{"compound": "ordered Sn₀.₆Ge₀.₄S₁.₄Se₀.₆", "system": "2D sheet", "method": "DFT (PBEsol)", "avg. NN distance r_NN [Å]": 2.497, "thickness t measured between outermost atomic centres [Å]": 3.199, "a-axis length [Å]": 3.598, "lattice parameter b [Å]": 31.17, "Sn–neighbour distance averaged over the 6 closest atoms [Å]": 2.591, "Ge–neighbour distance averaged over the 6 closest atoms [Å]": 2.487}
{"compound": "chalcopyrite GaP₀.₅As₀.₅", "method": "PET-OMat-S (machine-learned potential)", "volume per atom [Å³/atom]": 22}
{"compound": "AlBN₂", "system": "2D sheet", "method": "PET-OMAD-S (machine-learned potential)", "remark": "doubtful: the cell and its end members may not have kept one structure", "mixing energy relative to isostructural BN and AlN sheets [meV/atom]": 280.6}
{"compound": "ZrTaTe₃S", "space_group": "Pm, no. 6", "method": "PBE+D3(BJ)", "ρ [g/cc]": 7.505, "avg. NN distance r_NN [Å]": 2.654, "a-axis length [Å]": 6.375, "lattice parameter b [Å]": 3.659, "lattice constant c [Å]": 6.517, "cell angle beta (conventional cell) [deg]": 90.46}
{"compound": "ordered GaP₀.₅Sb₀.₅ (100) surface", "space_group": "Pmn2₁, no. 31", "system": "6.2 Å film", "method": "DFT (PBE)", "surface energy per unit area [J/m2]": 0.4}
{"compound": "ScNbSi2", "space_group": "Pmn21", "method": "PET-OMAD-S+D3(BJ) (machine-learned potential)", "volume per atom [Å³/atom]": 16}
{"compound": "ordered MgZnSi₀.₅Ge₀.₅O₄", "space_group": "Imm2, no. 44", "method": "DFT (PBEsol)", "enthalpy of formation [eV/atom]": -2.3}
{"compound": "PtNiMn₂Cl₈", "system": "2D sheet", "method": "DFT (r2SCAN)", "remark": "not the ground state", "net magnetization [μB per atom]": 1.0}
{"compound": "HfLi₂O₃", "space_group": "C2/c, no. 15", "method": "DFT (PBEsol)", "volume per atom [Å³/atom]": 10}
{"compound": "PdPtIr₂Si₄", "space_group": "Pm, no. 6", "system": "neutral palladium self-interstitial, 32-atom cell", "method": "MS2", "DOS near E_F (about ±0.4 eV) [states/eV per atom]": 0.180}
{"compound": "FeCrTe₂ (101̄0) surface", "space_group": "P3̄m1, no. 164", "system": "13.9 Å film", "method": "DFT (PBEsol)", "electron work function [eV]": 4.6}
{"compound": "zinc-blende SnC (110) surface", "system": "8.9 Å film, hydrogen-capped", "method": "PBE+D3", "ionization energy [eV]": 4.5}
{"compound": "Al₂NiFe", "space_group": "Fm3̄m, no. 225", "method": "DFT (r2SCAN)", "net magnetization [μB per atom]": 0.2}
{"compound": "AgLi₃", "space_group": "Fm3̄m, no. 225", "method": "DFT (r2SCAN)", "DOS near E_F (about ±0.2 eV) [states/eV per atom]": 0.341, "mean magnitude of the group velocity on the Fermi surface [10⁵ m/s]": 8.234}
{"compound": "GaPd₅As", "space_group": "P4/mmm, no. 123", "system": "substitutional zinc on the gallium site, 1 in 4", "method": "DFT (PBEsol)", "a-axis length [Å]": 3.934, "lattice constant c [Å]": 6.831, "average distance from the dopant site to its 12 nearest neighbors [Å]": 2.756, "ΔV/V (per-atom volumes) [%]": -0.040}
{"compound": "rhombohedral MoS₂", "method": "DFT (PBEsol)", "hole effective mass (harmonic mean over directions) [mₑ]": 0.671, "experiment": "MoS2 (2H, P63/mmc): hole mass 0.8 m_e (in the basal plane, 20 K, ARPES)"}
{"compound": "ZnCa₂N₂", "space_group": "I4/mmm, no. 139", "method": "DFT (PBEsol)", "m_e* [mₑ]": 1.22}
{"compound": "Sb", "system": "film, in (0001) orientation,, about 11 Å thick", "method": "PBE+D3(BJ)", "remark": "doubtful", "electron work function [eV]": 4.4}
{"compound": "SnPtSe4", "space_group": "P2/m", "method": "PBE+D3(BJ)", "volume per atom [Å³/atom]": 22}
{"compound": "Ta₂ZrC₃ (001) surface", "space_group": "I4/mmm, no. 139", "system": "6.8 Å film", "method": "DFT-LDA", "electron work function [eV]": 3.7}
{"compound": "Hf3Ti2N5", "space_group": "C2/m", "system": "(100) surface, 4.5 Å film", "method": "DFT (PBE)", "surface energy per unit area [J/m2]": 2.4}
{"compound": "Ti₄Zr₄N₅", "space_group": "P4̄m2, no. 115", "system": "substitutional carbon on the nitrogen site (next to 2 Ti and 4 Zr), 20% C", "method": "DFT (PBEsol)", "DOS near E_F (about ±0.4 eV) [states/eV per atom]": 0.567}
{"compound": "Ge2SiC", "space_group": "Pmn21", "method": "DFT (PBEsol)", "DOS near E_F (about ±0.4 eV) [states/eV per atom]": 0.247}
{"compound": "TaSi (0001) surface", "space_group": "P6₃/mmc, no. 194", "system": "19.7 Å film", "method": "PET-OMat-S (machine-learned potential)", "surface energy per unit area [J/m2]": 1.4}
{"compound": "B₂NAs (010) surface", "space_group": "Cm, no. 8", "system": "7.0 Å film", "method": "DFT (PBE)", "ionization energy [eV]": 4.9}
{"compound": "Si7C", "space_group": "P-43m", "method": "DFT (PBEsol)", "volume per atom [Å³/atom]": 17}
{"compound": "Cd2Al3CrS8", "space_group": "R-3m", "system": "neutral N interstitial, 28-atom cell, from the pure elements", "method": "r2SCAN+rVV10", "remark": "doubtful: it includes the strain energy of another functional's geometry", "formation energy [eV]": 2.6}
{"compound": "orthorhombic tridymite (SiO₂)", "space_group": "C222₁, no. 20", "system": "(110) face, 4.4 Å film", "method": "DFT (PBE)", "ionization energy [eV]": 8.3, "experiment": "SiO2 (amorphous): ionisation energy 9.4 eV"}
{"compound": "ordered Hf₀.₇₅Ti₀.₂₅O₂", "space_group": "I4̄2m, no. 121", "system": "neutral vacancy on the oxygen sublattice (4-fold site), 24-atom cell", "method": "DFT (PBE)", "largest displacement of a host atom [Å]": 0.188}
{"compound": "Rh", "system": "film, in (111) orientation,, about 11 Å thick", "method": "DFT (PBEsol)", "electron work function [eV]": 5.3}
{"compound": "InGaPAs", "space_group": "R3m", "system": "(11-20) surface, 8.3 Å film", "method": "DFT (PBE)", "electron affinity (EA) [eV]": 3.9}
{"compound": "B₁₂Ge₂C", "space_group": "Cm, no. 8", "method": "MACE-MPA-0 (machine-learned potential)", "G_Hill [GPa]": 69.60, "Young's modulus (Voigt–Reuss–Hill average) [GPa]": 177.2, "maximum phonon frequency at Γ (simulation cell) [1/cm]": 1148, "Poisson's ratio (Hill)": 0.273, "v_L (polycrystal) [km s⁻¹]": 8.116, "isotropic aggregate V_S [km s⁻¹]": 4.534}